Task: estimate the r²SCAN+SOC result for the (101) surface of Ag2HgBr4 (I-42m) (10.7 Å film) (remark: doubtful: it includes the strain energy of another functional's geometry).
Answer: E_surf 0.11 J/m^2

Task: estimate the DFT (r2SCAN) result for a boron atom occupying a zinc lattice site (site 2 of 3) in 6H-ZnS (1 out of 18) (remark: doubtful).
Answer: net magnetic moment of the simulation cell (spin only) 0.375 μB and maximum site-projected spin moment 0.039 μB

Task: estimate the PET-OMat-S (machine-learned potential) result for a neutral vacancy on the nickel sublattice in ordered Hf0.5Zr0.5Ni2 (F-43m) (24-atom cell, chemical potentials of the pure elements).
Answer: formation energy 2.31 eV

Q: What does DFT-PBEsol give for a C1 Hf1 N2 Zr2(110) slab (I4/mmm) (6.9 Å thin film)?
A: The calculated band gap E_g is 0.00 eV.

Experiment gives B2 Ca1 Ir2 (Fddd) a volume of 14.59 Å³/atom (diffraction).
Task: estimate the DFT (r2SCAN) result for B2 Ca1 Ir2 (Fddd).
Answer: atomic volume 14.6 Å3/atom

Q: What does DFT-PBEsol give for a Se3 Si1 Y4(100) slab (I4/mmm) (14.3 Å thin film)?
A: The E_vac − E_F is 3.04 eV.

Task: estimate the DFT-PBEsol result for an aluminum atom occupying a gallium lattice site (4-fold site) in Ga3 Ir4 Ni1 Y2 (C222) (1 out of 9).
Answer: ΔE_sub -0.44 eV

Task: estimate the MS0 result for a neutral Ga vacancy in BaGaGeH (P3m1) (36-atom cell, from the pure elements) (remark: doubtful: it includes the strain energy of another functional's geometry).
Answer: formation energy 2.81 eV

Q: What does DFT (r2SCAN) give for a neutral vacancy on the chromium sublattice in Cr1 Mn1 Si1 V1 (F-43m) (32-atom simulation cell) (remark: doubtful)?
A: The DOS within ~0.4 eV of E_F is 0.431 states/eV per atom, the DOS spin polarization near E_F is -94.12 %, the net magnetic moment of the simulation cell (spin only) is 16 μB and the maximum site-projected spin moment is 2.025 μB.

Q: What does PBEsol+DMFT give for Cr3 Ga1 Mn2 S8 (R-3m)?
A: The largest persistent d-electron local moment in the paramagnet is 4.708 μB and the largest instantaneous d-shell magnetic moment is 4.741 μB.

Q: What does DFT (r2SCAN) give for Mg substituting for Pt in Ti3Pt (Pm-3n) (1 in 8)?
A: The ΔE_sub is 3.67 eV.

Task: estimate the DFT (r2SCAN) result for a neutral aluminum-on-gallium antisite in Al1 Ga1 Sc1 Zn1 (Pmmm) (32-atom simulation cell).
Answer: DOS within ~0.4 eV of E_F 0.295 states/eV per atom

Task: estimate the PET-OMAD-S (machine-learned potential) result for a neutral vacancy on the sulfur sublattice (site 4 of 7) in Hf3 S7 Se1 Ta1 (P3m1) (36-atom cell, chemical potentials of the pure elements) (remark: doubtful: it includes the strain energy of another functional's geometry).
Answer: formation energy 2.32 eV

Task: estimate the MS1 result for an In1 Ru1 Sc1(10-10) slab (P-62m) (4.4 Å thin film).
Answer: E_vac − E_F 3.91 eV

Q: What does r²SCAN+SOC give for Bi1 In9 Sn2 (P4/mmm)?
A: The DOS within ~0.4 eV of E_F is 0.490 states/eV per atom.

Q: What does DFT (r2SCAN) give for the (110) surface of Mg2YAg (F-43m) (9.9 Å film)?
A: The mean NN distance is 2.907 angstrom, the slab thickness between the outermost nuclei is 9.676 angstrom and the smallest interatomic separation is 2.762 angstrom.